At the r²SCAN level, the (001) surface plane of MoSi2-type OsAl2 shows a WF of 3.06 eV.
At the r2SCAN+DMFT at 600 K with a fixed double counting level, Ti5Sn3O (P63/mcm, #193) shows a minimum of the magnetic-ion character at the VBM and at the CBM (DMFT, 0 if gapless or if the gap is set by a wide band) of 0.00 %.
According to r²SCAN, the (011) surface plane of Co2Si3 (Pcca, #54) (spin polarisation off) (remark: perhaps lowered by a distortion) has a surface energy of 1.36 J/m².
According to AFQMC on cohesion (with the RPA's size correction), delafossite AgInO2 (R-3m, #166) has an AFQMC cohesive energy of 3.99 eV/atom and a fraction of the cohesive energy due to electron correlation of 50 %.
At the r²SCAN level, rock-salt YN shows an E_f of -1.96 eV/atom. When YN (Fm-3m) is measured, the formation enthalpy is -71 kcal/mol (298 K).
According to r2SCAN+rVV10, the (110) surface plane of Pb3SnTe4 (P4/mmm, #123) has an ionization energy of 4.53 eV.
At the r²SCAN level, TaMn2Pt9 (P4/mmm, #123) shows a modulus of rigidity (G) of 97 GPa and a Young modulus of 257 GPa.
According to r²SCAN, GdNi2P2 (I4/mmm, #139) has a calculated band-gap energy of 0.00 eV.
At the HSE06 level, CuCdGaS3 (Cm, #8) shows a calculated band-gap energy of 1.46 eV.
According to r²SCAN, half-Heusler LiMgSb has a ΔE (ZrBeSi-type phase − this phase) of 167 meV atom⁻¹.
According to r²SCAN, ScFe3B2 (P6/mmm, #191) has an E_f of -0.29 eV/atom.
According to r2SCANh, Ca3Co2O7 (Cmc21) has a max. atomic moment of 0.93 μ_B, a spontaneous magnetization of 0.00 T and a magnetic energy difference ΔE = E_other − EFM (lowest-energy other order) of -8 meV per magnetic atom.
At the GW (G0W0@r2SCAN) level, marcasite-type OsP2 (Pnnm, #58) shows a calculated band-gap energy of 1.20 eV. Experimentally, it has a band gap of 1.2 eV (C18).
According to r²SCAN, Er4CuS3 (Cmmm, #65) (remark: 4f moments left out) has a magnetic moment of 0.00 μB/atom.
According to r2SCAN+DMFT at 600 K with a fixed double counting, Sc3MgCo2 (P4/mmm) (double counting: fixed, kelvin: 600) has a minimum of the magnetic-ion character at the VBM and at the CBM (DMFT, 0 if gapless or if the gap is set by a wide band) of 0.00 %.
According to HSE06, HfMoN2 (P63/mmc) has an E_f of -0.72 eV/atom.
According to r²SCAN, the (100) surface plane of orthorhombic Sr2Si has a surface energy of 0.63 J/m².
According to r²SCAN, ScInTe3 (R3m, #160) has an E_f of -0.94 eV/atom.
According to r2SCAN+rVV10, Sb2Se2S (R-3m, #166) has a theoretical density of 5.50 g/cm^3, a decomposition energy ΔEd (compound minus competing phases) of 24 meV atom⁻¹ and an energy of cohesion of 3.09 eV/atom.
According to r²SCAN, rock-salt LaSe (Fm-3m, #225) has an E_f of -2.24 eV/atom. Experiment gives it a formation enthalpy of -2.065 eV/atom (298.15 K, derived from measured atomisation enthalpy, Knudsen effusion mass spectrometry).
According to r2SCAN+rVV10, chalcopyrite CuAlS2 (I-42d, #122) has a bulk modulus B of 91 GPa. Experiment gives CuAlS2 (I-42d) a bulk modulus of 94 GPa (chalcopyrite).
At the r²SCAN level, Sr2Ca2As2O (I4/mmm, #139) shows a volume per atom of 24.6 Å3/atom.
At the r²SCAN level, BeCdSi2As4 (I-4) shows an E_f of -0.21 eV/atom.
According to r²SCAN, Mo15Se19 (P63/m, #176) has a volume per atom of 23.3 Å3/atom. Measurements on Mo15Se19 (R-3c) find a volume of 22.53 Å³/atom (diffraction).